Computed values

We ran LDA on ZrNi2Ga (Fm-3m) (on the lattice of TiNi2Ga) and found that its elastic tensor component C44 is 68.13 GPa, its maximum site-projected spin moment is 0.000 μB, its VRH Poisson's ratio is 0.408, its polycrystalline longitudinal sound velocity is 6.216 km s⁻¹, its transverse sound velocity vt of the polycrystalline aggregate is 2.455 km s⁻¹ and its Debye temperature ΘD from the average sound velocity is 362.5 K. In experiments on unstrained ZrNi2Ga (Heusler, Fm-3m), the Debye temperature is 300 K (calorimetric, low-temperature specific heat).
When InBPSb (P3m1) is calculated with PET-MAD-S 1.6 (machine-learned potential), the elastic tensor component C44 is 28.21 GPa, the VRH Poisson's ratio is 0.267, the Vickers hardness predicted by an empirical model is 6.361 GPa, the polycrystalline longitudinal sound velocity is 4.994 km s⁻¹, the transverse sound velocity vt of the polycrystalline aggregate is 2.815 km s⁻¹ and the Debye temperature ΘD from the average sound velocity is 334.1 K.
When TaTiC (R3m) is calculated with PET-OMat-S (machine-learned potential), the elastic tensor component C44 is 25.45 GPa, the VRH Poisson's ratio is 0.370, the polycrystalline longitudinal sound velocity is 4.937 km s⁻¹, the transverse sound velocity vt of the polycrystalline aggregate is 2.240 km s⁻¹ and the Debye temperature ΘD from the average sound velocity is 314.6 K.
We ran PET-OMAD-S (machine-learned potential) on Ba2AsCl (R-3m) and found that its elastic tensor component C44 is 18.17 GPa, its VRH Poisson's ratio is 0.253, its polycrystalline longitudinal sound velocity is 3.242 km s⁻¹, its transverse sound velocity vt of the polycrystalline aggregate is 1.863 km s⁻¹ and its Debye temperature ΘD from the average sound velocity is 187.6 K.
When ScSe (scandium monoselenide) (P63/mmc) is calculated with PET-OMAD-S (machine-learned potential), the elastic tensor component C44 is 74.12 GPa, the VRH Poisson's ratio is 0.287, the polycrystalline longitudinal sound velocity is 5.144 km s⁻¹, the transverse sound velocity vt of the polycrystalline aggregate is 2.809 km s⁻¹ and the Debye temperature ΘD from the average sound velocity is 344.1 K.
We ran PET-OMAD-S (machine-learned potential) on AuTa (P4/mmm) and found that its elastic tensor component C44 is 121.8 GPa, its VRH Poisson's ratio is 0.329, its polycrystalline longitudinal sound velocity is 4.064 km s⁻¹, its transverse sound velocity vt of the polycrystalline aggregate is 2.053 km s⁻¹ and its Debye temperature ΘD from the average sound velocity is 267.2 K.
We ran PBEsol on CaZn3O4 (P-43m) and found that its elastic tensor component C44 is 40.63 GPa, its VRH Poisson's ratio is 0.397, its polycrystalline longitudinal sound velocity is 5.812 km s⁻¹, its transverse sound velocity vt of the polycrystalline aggregate is 2.404 km s⁻¹ and its Debye temperature ΘD from the average sound velocity is 345.2 K.
We ran PBEsol on LiPt3 (Pm-3m) and found that its elastic tensor component C44 is 126.9 GPa, its VRH Poisson's ratio is 0.300, its polycrystalline longitudinal sound velocity is 4.434 km s⁻¹, its transverse sound velocity vt of the polycrystalline aggregate is 2.369 km s⁻¹ and its Debye temperature ΘD from the average sound velocity is 326.9 K.
We ran PET-OMAD-S (machine-learned potential) on ZnHgSeTe (R3m) and found that its elastic tensor component C44 is 15.76 GPa, its VRH Poisson's ratio is 0.348, its polycrystalline longitudinal sound velocity is 3.137 km s⁻¹, its transverse sound velocity vt of the polycrystalline aggregate is 1.514 km s⁻¹ and its Debye temperature ΘD from the average sound velocity is 166.2 K.
When HfTaVC2 (R3m) is calculated with PET-OMAD-S (machine-learned potential), the elastic tensor component C44 is 124.0 GPa, the VRH Poisson's ratio is 0.239, the polycrystalline longitudinal sound velocity is 5.684 km s⁻¹, the transverse sound velocity vt of the polycrystalline aggregate is 3.330 km s⁻¹ and the Debye temperature ΘD from the average sound velocity is 476.9 K.
When NbP (niobium monophosphide) (I41md) (external pressure of 3 GPa) is calculated with PBEsol, the elastic tensor component C44 is 112.8 GPa, the VRH Poisson's ratio is 0.270, the polycrystalline longitudinal sound velocity is 7.444 km s⁻¹, the transverse sound velocity vt of the polycrystalline aggregate is 4.180 km s⁻¹ and the Debye temperature ΘD from the average sound velocity is 557.7 K. In experiments on NbP (tetragonal non-centrosymmetric, I41md) at ambient pressure, the C44 is 109 GPa (single crystal, 77 K, ultrasound pulse-echo).
When RuIr (P4/mmm) is calculated with PET-OMAD-S (machine-learned potential), the elastic tensor component C44 is 286.2 GPa, the VRH Poisson's ratio is 0.203, the polycrystalline longitudinal sound velocity is 6.205 km s⁻¹, the transverse sound velocity vt of the polycrystalline aggregate is 3.787 km s⁻¹ and the Debye temperature ΘD from the average sound velocity is 520.5 K.
We ran PET-OMAD-S (machine-learned potential) on ordered Ge0.125Si0.875 (P3m1) and found that its elastic tensor component C44 is 40.12 GPa, its VRH Poisson's ratio is 0.256, its Vickers hardness predicted by an empirical model is 7.307 GPa, its polycrystalline longitudinal sound velocity is 7.320 km s⁻¹, its transverse sound velocity vt of the polycrystalline aggregate is 4.194 km s⁻¹ and its Debye temperature ΘD from the average sound velocity is 508.4 K.
We ran SevenNet-0 (machine-learned potential) on CaZnO2 (I41/amd) and found that its elastic tensor component C44 is 40.04 GPa, its VRH Poisson's ratio is 0.321, its polycrystalline longitudinal sound velocity is 6.243 km s⁻¹, its transverse sound velocity vt of the polycrystalline aggregate is 3.202 km s⁻¹ and its Debye temperature ΘD from the average sound velocity is 464.5 K.
We ran PET-MAD-S 1.6 (machine-learned potential) on MoSiC2 (R3m) and found that its elastic tensor component C44 is 81.96 GPa, its VRH Poisson's ratio is 0.283, its polycrystalline longitudinal sound velocity is 8.189 km s⁻¹, its transverse sound velocity vt of the polycrystalline aggregate is 4.505 km s⁻¹ and its Debye temperature ΘD from the average sound velocity is 662.2 K.
When InGa2AlP4 (I-42m) is calculated with PET-OMAD-S (machine-learned potential), the elastic tensor component C44 is 50.13 GPa, the VRH Poisson's ratio is 0.284, the Vickers hardness predicted by an empirical model is 5.780 GPa, the polycrystalline longitudinal sound velocity is 5.683 km s⁻¹, the transverse sound velocity vt of the polycrystalline aggregate is 3.123 km s⁻¹ and the Debye temperature ΘD from the average sound velocity is 373.1 K.